{"compound": "tetragonal Co-Pt compound Co₂Pt", "space_group": "#139", "method": "HSE06", "calculated band gap [eV]": 0.00}
{"compound": "rhombohedral Fe-Co compound Fe₅Co₃", "space_group": "#166", "system": "Fe-site Al (Al_Fe) (next to 5 Co and 3 Fe), 1 in 20", "method": "r2SCAN", "unit-cell parameter a [Å]": 4.010, "c lattice constant [Å]": 19.67, "average of the 8 shortest interatomic distances from the doping site [Å]": 2.492, "ΔV/V (per-atom volumes) [%]": 0.143}
{"compound": "Sr-Au-Zn-In compound SrAu₄ZnIn", "system": "(100) surface slab, about 7 Å thick, with Ag for the outermost Au", "method": "GAM", "E_vac − EF [eV]": 3.86}
{"compound": "hexagonal zirconium selenide (ZrSe₂)", "space_group": "#186", "system": "two-dimensional structure, 3 layers", "expt.": "ZrSe2 (P-3m1): electron affinity 5.02 eV ((001) face, photoemission threshold minus known band gap)", "method": "HSE12", "remark": "doubtful", "EA [eV]": 5.02}
{"compound": "monoclinic Sr-Ca-Zn compound SrCa₃Zn₈", "space_group": "#8", "system": "neutral missing Zn atom (V_Zn) (site 2 of 4), 36-atom cell, from the pure elements", "method": "PBEsol", "defect formation energy [eV]": 1.22}
{"compound": "orthorhombic SSe₃Zn₄", "space_group": "#38", "system": "Zn-site Al (Al_Zn) (next to 4 Se), 1 in 16", "method": "HSE06", "calculated max. energy gap near EF [eV]": 2.457, "calculated energy separation between the highest filled and lowest empty states [eV]": 0.000}
{"compound": "hexagonal lanthanum platinum arsenide (LaPtAs)", "space_group": "#194", "system": "neutral missing La atom (V_La) (site 1 of 2), 36-atom cell", "method": "MS1", "density of states within about 0.4 eV of the Fermi energy [states/eV per atom]": 0.355}
{"compound": "Ti6TaMoCu4", "space_group": "I4/mmm", "method": "HSEsol", "atomic volume [Å³/atom]": 14.8}
{"compound": "monoclinic magnesium zinc oxide (Mg₂Zn₅O₇)", "space_group": "#8", "system": "neutral missing O atom (V_O) (site 4 of 7), 28-atom cell, from the pure elements", "method": "r2SCAN", "defect formation energy [eV]": 4.61}
{"compound": "TlCl2Br", "space_group": "Cm", "method": "vdW-DF-cx", "remark": "doubtful: it includes the strain energy of another functional's geometry", "formation energy [eV atom⁻¹]": -0.81}
{"compound": "rhombohedral iridium ruthenium oxide (Ir₃RuO₈)", "space_group": "#148", "method": "r2SCAN", "alloy formation enthalpy from the Pa-3 parent compounds RuO₂ and IrO₂ [meV per atom]": -5.126}
{"compound": "orthorhombic tantalum oxide (Ta₂O₅)", "space_group": "#59", "expt.": "Ta2O5 (Amm2): band gap 4.0 eV (powder, diffuse reflectance)", "method": "HISS", "calculated max. energy gap near EF [eV]": 4.546, "calculated energy separation between the highest filled and lowest empty states [eV]": 4.546}